DFT results

DFT-r2SCAN predicts that Al₅Ni (Immm, No. 71) (at 1.5 GPa) has a cell volume per atom of 14.9 A^3/atom.
MACE-MPA-0 (machine-learned potential) predicts that Fe₂NaS₄ (P2/m, No. 10) has a cell volume per atom of 18.3 A^3/atom.
DFT-PBE gives Ba2ZrTiO6 (Fm-3m) a cell volume per atom of 14.0 A^3/atom.
PBEsol+U gives Cd3S2Se (P3m1) (at 3 GPa) a cell volume per atom of 24.7 A^3/atom.
PET-OMat-S (machine-learned potential) predicts that LiCo3O6 (C2/m) (+1% biaxial strain in the (001) plane) has a cell volume per atom of 10.3 A^3/atom.
DFT-PBEsol gives Zn7S6Se (Imm2) (-0.5% biaxial strain in the (001) plane) a cell volume per atom of 19.6 A^3/atom.
DFT-PBEsol predicts that Ca2In3As3 (P4mm) has a cell volume per atom of 23.2 A^3/atom.
DFT-PBE predicts that LuO₄Ta (P4̄m2, No. 115) has a cell volume per atom of 11.5 A^3/atom. Experiment gives LuO4Ta (P2/c) a volume of 11.92 Å³/atom (diffraction).
DFT-PBEsol gives AlN₂Sc (P4/mmm, No. 123) a cell volume per atom of 9.9 A^3/atom.
revPBE gives NaCl-type ClCu a cell volume per atom of 17.8 A^3/atom. In experiments on ClCu (P63mc), the volume is 21.25 Å³/atom (diffraction).
DFT-r2SCAN predicts that Al₂AsP (Cm, No. 8) has a cell volume per atom of 21.6 A^3/atom.
GFN1-xTB (tight binding) predicts that MoS₄W (R3m, No. 160) (+1% biaxial strain in the (0001) plane) (remark: doubtful: it relaxed to a cell whose proportions differ from the given one's by over 8%) has a cell volume per atom of 17.4 A^3/atom.